PBE0@PBE predicts that Li2SrGeS4 in I-42m, #121 (+1.6% biaxial strain in the (001) plane, other dimensions held) has a calculated smallest valence-to-conduction band gap at the same k-point of 3.876 eV. Experiment gives unstrained Li2SrGeS4 (I-42m) a band gap of 3.75 eV (powder, optical absorption edge).

GGA-PBEsol gives sapphire (Al2O3) (at 15 GPa) a calculated smallest valence-to-conduction band gap at the same k-point of 6.671 eV. Experimentally, Al2O3 (α (corundum), R-3c) at ambient pressure has a band gap of 9.0 eV (approximate value).

LAK predicts that titanium oxide (TiO2) in P42/nmc, #137 has a calculated smallest valence-to-conduction band gap at the same k-point of 3.072 eV. In experiments on TiO2 (anatase, I41/amd), the smallest direct gap is 3.98 eV (experiment quoted from earlier work).

r²SCAN gives Al4N3F3 in C2, #5 (+1% biaxial strain in the (001) plane) a calculated smallest valence-to-conduction band gap at the same k-point of 3.922 eV.

HSE gives magnesium zirconium tantalum oxide (MgZrTa2O8) in P2, #3 a calculated smallest valence-to-conduction band gap at the same k-point of 5.503 eV.

B3LYP gives copper indium chloride (CuInCl4) in P2/m, #10 (at 4 GPa) a calculated smallest valence-to-conduction band gap at the same k-point of 2.526 eV.

HSE predicts that mercury zinc tin phosphide (HgZn2Sn3P6) in P-4m2, #115 (-3% biaxial strain in the (001) plane) has a calculated smallest valence-to-conduction band gap at the same k-point of 0.898 eV.

revPBE gives ordered Ta0.5Nb0.5VO5 in Pm, #6 (-1% uniaxial strain along [010]) a calculated smallest valence-to-conduction band gap at the same k-point of 1.797 eV.